Simulation summary

[PET-OMATPES (a learned potential that was trained on r2SCAN), at its own relaxed structure and not DFT's] D022 TiAl3 (I4/mmm): mean atomic volume = 15.7 Å³/atom
[DFT-PBEsol] C15 YRh2: mean atomic volume = 17.2 Å³/atom [experimental value: volume = 17.56 Å³/atom (diffraction)]
[DFT-r2SCAN] C14 GdRu2: mean atomic volume = 18.0 Å³/atom
[BEEF-vdW] tetragonal Rh2 Sn1 V1 (I4/mmm): mean atomic volume = 15.6 Å³/atom [experimental value: volume = 15.04 Å³/atom (diffraction)]